Calculated properties

Ga4Al2N3As3 (P-4m2) | HSE06 hybrid DFT | density of states within about 0.4 eV of the Fermi energy: 0.081 states/eV per atom
orthorhombic As2FeO (Pmc2_1, #26), uniaxial [100] strain of -3.6%, laterally clamped | SOGGA (remark: doubtful: the gap is so narrow that the bands may be crossed or inverted) | calculated bandgap: 0.06 eV
scheelite-type YVO4 (I41/a), -2% uniaxial strain along [001] | HSE06 hybrid DFT | calculated bandgap: 4.38 eV; vs experimental value: unstrained YVO4 (zircon, I41/amd): band gap = 3.8 eV (single crystal, optical absorption and reflectance)
monoclinic Ge3Si2Sn (Cm, #8), (001) in-plane biaxial strain of -2% | PET-OMAD-S (machine-learned potential) | lowest zone-center optical phonon frequency (negative if imaginary): 59.72 cm-1